CsHg2TlTe4 (space group I222)
functional: TM
cell volume per atom: 39.2 Å³ per atom

1T-silicon ditelluride, +1.5% uniaxial strain along [11-20]
functional: r2SCAN+rVV10
DOS within ~0.2 eV of E_F: 0.391 states/eV per atom
average Fermi velocity: 5.117 10⁵ m/s

Mn4GeC2As (space group P-6m2)
functional: MACE-MPA-0 (machine-learned potential)
formation energy from the elements: -0.11 eV/atom

Ru2HfVN4 (space group R3m)
functional: PBEsol
remark: doubtful
largest atomic spin magnetic moment: 0.780 Bohr magnetons

TiNi4Pt5 (space group P4/mmm)
functional: EAM (force field)
remark: without LO-TO splitting
top zone-centre optical mode: 249 cm-1

Cu2HgGeSe2Te2 (space group P1)
functional: PET-MAD-S 1.6 (machine-learned potential)
Hill-averaged shear modulus G_H: 20.88 GPa
Young's modulus (Voigt–Reuss–Hill average): 55.44 GPa
largest normal-mode wavenumber at the simulation cell's Brillouin-zone center: 242.0 cm-1
relative energy vs. Fmm2 ordering: -2.017 meV/atom
Poisson's ratio ν_H in the Hill approximation: 0.328
longitudinal sound velocity v_l (polycrystalline): 3.541 km/s

chalcopyrite silver indium disulfide (space group I-42d), -1% uniaxial strain along [110]
functional: PBEsol
remark: doubtful: the gap is so narrow that the bands may be inverted
orientationally averaged effective hole mass (harmonic average): 0.148 mₑ

ordered Cs0.5Rb0.5CuF3 (space group I422)
functional: LDA
remark: doubtful: it relaxed to a cell whose proportions differ from the given one's by over 8%
formation energy from the elements: -2.47 eV/atom

Ag2Cu3 (space group R-3m)
functional: HSEsol
DOS within ~0.2 eV of E_F: 0.231 states/eV per atom

CdZn2Bi2 (space group P-3m1)
functional: PET-OMAD-S (machine-learned potential)
elastic constant C44: 14.31 GPa
Poisson's ratio ν_H in the Hill approximation: 0.388
longitudinal sound velocity v_l (polycrystalline): 2.703 km/s
polycrystalline shear wave velocity: 1.158 km/s
elastic-constant Debye temperature T_D: 132.8 K

AgAu2Fe4 (space group Cmmm)
functional: r2SCAN
DOS within ~0.2 eV of E_F: 0.671 states/eV per atom
spin polarization near E_F: -59.14 %
largest atomic spin magnetic moment: 2.857 Bohr magnetons

CSe2 (carbon diselenide) (space group Cmce), at 3 GPa
functional: PBEsol+SOC
calculated smallest direct gap: 1.355 eV

Hf2Ru3Ni4 (space group C2/m)
functional: optPBE-vdW
DOS within ~0.2 eV of E_F: 0.790 states/eV per atom

TaSn2PtS8 (space group P2/m), +0.5% biaxial strain in the (001) plane
functional: r2SCAN+rVV10
strain energy E_s: 0.560 meV/atom
⟨σ_∥⟩ (tension positive): 0.817 GPa

HfZrRuCo (space group F-43m)
functional: PBEsol
cell volume per atom: 16.1 Å³ per atom

face-centered cubic argon
functional: LDA
calculated smallest direct gap: 8.405 eV
experimental value: band gap 14.2 eV (exciton series limit in absorption and reflection)

Cu2ZnGa2S5 (space group Cm), +2.4% biaxial strain in the (010) plane, other dimensions held
functional: PBEsol
strain energy E_s: 12.08 meV/atom
⟨σ_∥⟩ (tension positive): 4.292 GPa

MgMnSe2 (space group P4/mmm), at 10 GPa
functional: WC
remark: not the ground state
DOS within ~0.4 eV of E_F: 0.388 states/eV per atom
spin polarization near E_F: -18.47 %
largest atomic spin magnetic moment: 3.828 Bohr magnetons

SnPt2S3Se3 (space group P3m1), -0.8% biaxial strain in the (0001) plane
functional: rVV10
remark: doubtful: the gap is so narrow that the bands may be inverted
orientationally averaged effective hole mass (harmonic average): 0.743 mₑ

TiWMn4 (space group F-43m)
functional: MS2
formation energy from the elements: -0.06 eV/atom

Li9NSe3 (space group Pm-3m)
functional: WC
electron effective mass: 0.34 mₑ

Pt4Ge (space group P-1)
functional: r2SCAN
DOS within ~0.2 eV of E_F: 0.577 states/eV per atom

tetragonal Nb5Ge3, -0.5% biaxial strain in the (100) plane
functional: PBEsol
cell volume per atom: 16.3 Å³ per atom

MgSnZn2O4 (space group Pmm2)
functional: WC
remark: doubtful
orientationally averaged effective hole mass (harmonic average): 0.778 mₑ